DFT results

Sn2TeSe4S2 (space group #5) was studied in PBEsol+D3(BJ), where its atomic volume equals 23 Å³ per atom. Within r2SCAN meta-GGA, indium sulfide (In2S3) (space group #44) (-1% uniaxial strain parallel to [100]) is found to have an atomic volume of 27 Å³ per atom. When unstrained In2S3 (R-3c) is measured, the volume is 21.83 Å³/atom (diffraction). Within rVV10, Sb4Se4Br3Cl (space group #156) is found to have an atomic volume of 30 Å³ per atom. Within GGA-PBEsol, Cu4ZnAl (space group #12) (+1.5% equibiaxial strain in (100)) is found to have an atomic volume of 12 Å³ per atom. Within PET-OMat-S (machine-learned potential), L21 TaNi2Ga is found to have an atomic volume of 13 Å³ per atom. Experimentally, it has a volume of 13.05 Å³/atom (diffraction). MgCdZn2S3Se (space group #8) was studied in GGA-PBEsol, where its atomic volume equals 22 Å³ per atom. ordered AlP0.75As0.25 (space group #38) was studied in r2SCAN meta-GGA, where its atomic volume equals 21 Å³ per atom. Pb5SSe3Te (space group #107) (-1.5% uniaxial strain parallel to [001]) was studied in WC, where its atomic volume equals 29 Å³ per atom. Within HISS+SOC, SrLaAg2Ge2 (space group #164) is found to have an atomic volume of 25 Å³ per atom. Within r2SCAN meta-GGA, CoNiAl2 (space group #123) is found to have an atomic volume of 12 Å³ per atom. Within HSEsol+SOC, Cu3AsTe2Se2 (space group #5) (+1% uniaxial strain parallel to [001]) is found to have an atomic volume of 23 Å³ per atom. Within HSE06+D3(BJ), IrSnSe4 (space group C2/m) (-1.6% biaxial strain in the (100) plane) is found to have an atomic volume of 21 Å³ per atom. Within r²SCAN+D4, Ga2AlBP4 (space group #38) (-1.5% uniaxial strain parallel to [010]) is found to have an atomic volume of 18 Å³ per atom. SrCaNI (space group #160) was studied in r2SCAN meta-GGA, where its atomic volume equals 25 Å³ per atom. Ni3Sn (space group P63/mmc) (-1.2% uniaxial strain along [1-100]) was studied in HSEsol+SOC, where its atomic volume equals 12 Å³ per atom. In experiments on unstrained Ni3Sn (P63/mmc), the volume is 12.89 Å³/atom (diffraction). V2Pd (space group #129) (at 6 GPa) was studied in PET-OMat-S (machine-learned potential), where its atomic volume equals 14 Å³ per atom. Within HSE06 hybrid DFT, TiAuSi2 (space group P4/mmm) is found to have an atomic volume of 15 Å³ per atom. cadmium thiogallate (CdGa2S4) (space group #111) was studied in PET-MAD-S 1.6 (machine-learned potential), where its atomic volume equals 23 Å³ per atom. In experiments on CdGa2S4 (I-4), the volume is 22.37 Å³/atom (diffraction). BeAg2GeTe3Se (space group P1) (-1.5% biaxial strain in the (001) plane) was studied in r2SCAN meta-GGA, where its atomic volume equals 27 Å³ per atom. NiAs-type palladium monotelluride (-1.2% uniaxial strain parallel to [1-100]) was studied in PET-OMat-S (machine-learned potential), where its atomic volume equals 22 Å³ per atom. Measurements on unstrained PdTe (P63/mmc) find a volume of 21.17 Å³/atom (diffraction). Zr2TaRu6Sn3 (space group #65) was studied in r2SCAN meta-GGA, where its atomic volume equals 17 Å³ per atom. InGa3AsSb3 (space group #8) (at 6 GPa) was studied in r²SCAN+SOC, where its atomic volume equals 21 Å³ per atom. ordered Mg0.5Zn0.5O (space group #59) (at 8 GPa) was studied in vdW-DF-C09, where its atomic volume equals 9 Å³ per atom. Within GGA-PBEsol, HfZr2N (space group #71) is found to have an atomic volume of 18 Å³ per atom. CsK3NaH5 (space group #8) was studied in DFT-LDA, where its atomic volume equals 20 Å³ per atom. PbCdZn6Se8 (space group #111) was studied in HSE06 hybrid DFT, where its atomic volume equals 26 Å³ per atom. Within rev-vdW-DF2, SiS2-type beryllium bromide is found to have an atomic volume of 26 Å³ per atom. When it is measured, the volume is 26.77 Å³/atom (diffraction). ordered Cd0.25Zn0.75Se (space group #160) was studied in PET-MAD-S 1.6 (machine-learned potential), where its atomic volume equals 24 Å³ per atom. SrPtO3 (space group #74) (+1% equibiaxial strain in (100)) was studied in HSE06 hybrid DFT, where its atomic volume equals 12 Å³ per atom. Within GGA-PBEsol, sodium zinc arsenate (NaZnAsO4) (space group #82) (-2% uniaxial strain parallel to [100]) is found to have an atomic volume of 14 Å³ per atom. Within PET-MAD-S 1.6 (machine-learned potential), Pb2SnS3 (space group #59) is found to have an atomic volume of 27 Å³ per atom. Within Stillinger-Weber (force field), CdZn3S3Te (space group #156) (+1.5% uniaxial strain parallel to [1-100]) is found to have an atomic volume of 23 Å³ per atom.